Simulation summary

crystal & space group & case & theory & volume [Å³/atom] & expt. \\
\hline
Pd$_{4}$SnBi & F$\bar{4}$3m & - & r2SCAN+SOC & 18 & - \\
rock-salt hafnium(III) nitride & Fm$\bar{3}$m & +1% isotropic strain within the (111) plane & DFT (LDA) & 11 & unstrained HfN (Fm-3m): volume = 11.53 Å³/atom (diffraction) \\
ordered Sc$_{0.2}$Al$_{0.8}$N & I$\bar{4}$m2 & uniaxial strain ε = -0.75% along [100] & DFT (PBEsol) & 11 & - \\
C15 TaV2 & Fd-3m & - & HISS & 15 & volume = 15.29 Å³/atom (diffraction) \\
M-type lutetium orthotantalate & C2/c & - & PET-OMAD-S (machine-learned potential) & 12 & LuTaO4 (P2/c): volume = 11.92 Å³/atom (diffraction) \\
AgPbBrCl$_{2}$ & Pm & - & PET-MAD-S 1.6 (machine-learned potential) & 34 & - \\
ordered In$_{0.5}$Ga$_{0.5}$P$_{0.25}$As$_{0.75}$ & Pmm2 & - & PBEsol+D3(BJ) & 24 & - \\
B$_{5}$N$_{3}$P$_{2}$ & Imm2 & - & GFN1-xTB (tight binding) & 8 & - \\
AgGa$_{2}$S$_{3}$I & Cm & - & DFT (r2SCAN) & 25 & - \\
SnPbSeTe & Pmm2 & - & DFT (r2SCAN) & 32 & - \\
tantalum(II) oxide & R$\bar{3}$m & - & DFT (r2SCAN) & 11 & TaO (Fm-3m): volume = 10.81 Å³/atom (diffraction) \\
B$_{3}$N$_{2}$P & I$\bar{4}$m2 & uniaxial strain ε = +1.5% along [100] & PET-OMat-S (machine-learned potential) & 8 & - \\
TiV$_{2}$Cr & P4/mmm & - & MS0 & 14 & - \\
La$_{6}$IrO$_{12}$ & R$\bar{3}$ & uniaxial strain ε = +2.4% along [0001] & hybrid DFT (HSE06) & 16 & - \\
Rb$_{4}$AuBr$_{3}$ & Cmmm & - & MACE-MPA-0 (machine-learned potential) & 42 & - \\
HfSeH$_{2}$ & R3m & -2.25% isotropic strain within the (0001) plane & DFT (PBEsol) & 11 & - \\
TaW$_{2}$ & Cmcm & - & SG4 & 16 & - \\
Li2TlPBr6 & R-3 & - & DFT (r2SCAN) & 30 & - \\
LaCoBN & P4/nmm & - & r2SCAN+rVV10 & 13 & - \\
Sr$_{2}$RuGa & R3m & at p = 4.5 GPa & PET-OMAD-S (machine-learned potential) & 27 & - \\
CaLuS$_{2}$ & R$\bar{3}$m & - & DFT (LDA) & 20 & - \\
ordered KBeAs$_{0.25}$P$_{0.75}$ & Imm2 & - & hybrid DFT (HSE06) & 21 & - \\
LiTCB & P$\bar{4}$3m & - & B3LYP & 17 & - \\
NdInOSe2 & P4/nmm & - & DFT (r2SCAN) & 22 & - \\